Simulation summary

With SevenNet-l3i5 (machine-learned potential), we obtain for NdCoNi2B4 (space group Pm, no. 6) an E_f of -0.26 eV/atom. Calculations on Ca3CoSi2O8 (space group C2/c, no. 15) with PBE+U yield a volume of 12.2 Å^3/atom. With CHGNet 0.3.0 (machine-learned potential), we obtain for CuAu-type InGaAs2 (remark: without LO-TO splitting) a highest-frequency Γ mode without LO–TO splitting of 169 cm-1. Calculations on a sheet of Mo3Se4 with PBEsol yield a density of states within about 0.2 eV of the Fermi energy of 0.562 states/eV per atom. Calculations on CsKH6GeO6 (space group R3, no. 146) with PBE yield an electron effective mass of 0.43 m₀. With WC, we obtain for Sr2PdO3 (space group Immm) (+1% uniaxial strain along [001]) a minimum optical phonon frequency ω_min at the Γ point (imaginary modes negative) of -149.4 cm-1. Calculations on Ba4CaO5 (space group I4/mmm, no. 139) (+1.6% biaxial strain in the (100) plane) with rigid-ion Morse (force field) yield an elastic strain energy of 3.368 meV per atom and a ⟨σ∥⟩ (tension positive) of 1.697 GPa. Calculations on MgScS2I (space group I-4m2) with LDA yield a B0 of 60 GPa. With SevenNet-0 (machine-learned potential), we obtain for BiPb2TaO6 (space group Fm-3m, no. 225) (remark: without LO-TO splitting) a highest-frequency Γ mode without LO–TO splitting of 774 cm-1. Calculations on a sheet of WMoSe3Te (-0.75% uniaxial strain in its plane, at right angles to a shortest lattice vector) with RPBE yield a hole conductivity effective mass (directional harmonic mean) of 0.568 m₀. With PBE+U, we obtain for Gd2Co17C3 (space group R-3m, no. 166) a maximum local spin moment of 6.960 Bohr magnetons. With HSE06@PBE, we obtain for an isolated sheet of Sb2Se3 a calculated smallest valence-to-conduction band gap at the same k-point of 1.298 eV. With PBE, we obtain for τ-AlMn (space group P4/mmm, no. 123) a minimum optical phonon frequency ω_min at the Γ point (imaginary modes negative) of 282.6 cm-1. With PBE, we obtain for MgO a lattice parameter along the a axis of 4.254 Å, a mass density of 3.479 g/cc, a mean distance to the closest neighbouring atom of 2.127 Å, a shortest Mg–neighbor distance in the first coordination shell of 2.127 Å and a maximum first-shell Mg–neighbour separation r_max of 2.127 Å. Measurements on it find a = 4.213 Å (face-centred cubic) and a density of 3.6 g/cm³ (periclase, cubic). Calculations on CrPtSe4 (space group P-3m1, no. 164) with PBEsol yield a calculated energy band gap of 0.00 eV. Calculations on DyHf2Zr (space group Pmm2, no. 25) (+4.5% shear strain between [010] and [100]) with PBEsol yield a magnetization M of 1.19 μ_B/atom. With HSE06@PBE, we obtain for ZrGe2SiO8 (space group Cmmm, no. 65) (+1.6% biaxial strain in the (001) plane, other dimensions held) a calculated smallest valence-to-conduction band gap at the same k-point of 3.804 eV. With r2SCAN, we obtain for Al4InN5 (space group R-3m) a volume of 9.1 Å^3/atom. Calculations on Ge5SnN8 (space group Pm, no. 6) with PET-MAD-S 1.6 (machine-learned potential) yield an E_f of -0.08 eV/atom. Calculations on monoclinic Cu2SnS3 (-2.4% uniaxial strain along [010]) with PBEsol yield a volume of 19.4 Å^3/atom. Measurements on unstrained Cu2SnS3 (Cc) find a volume of 20.11 Å³/atom (diffraction). Calculations on hexagonal diamond (C) (+1.6% biaxial strain in the (0001) plane) with non-SCC DFTB (tight binding) yield a hole conductivity effective mass (directional harmonic mean) of 0.586 m₀, an elastic strain energy of 12.09 meV per atom and a ⟨σ∥⟩ (tension positive) of 20.38 GPa. Experiment gives C (diamond, Fd-3m) a hole mass of 1.1 m_e (single crystal, effective mass from Hall data, natural p-type, Hall measurements). Calculations on an isolated sheet of ZnSiSe3 with revPBE (remark: doubtful: it includes the strain energy of another functional's geometry) yield an E_f of -0.22 eV/atom. With PBE, we obtain for TlSbPBr (space group R3m, no. 160) a calculated energy band gap of 0.00 eV. Calculations on an isolated sheet of Ge2SSe (+1.2% biaxial strain in its plane) with PBE (remark: without LO-TO splitting) yield a highest-frequency Γ mode without LO–TO splitting of 306 cm-1.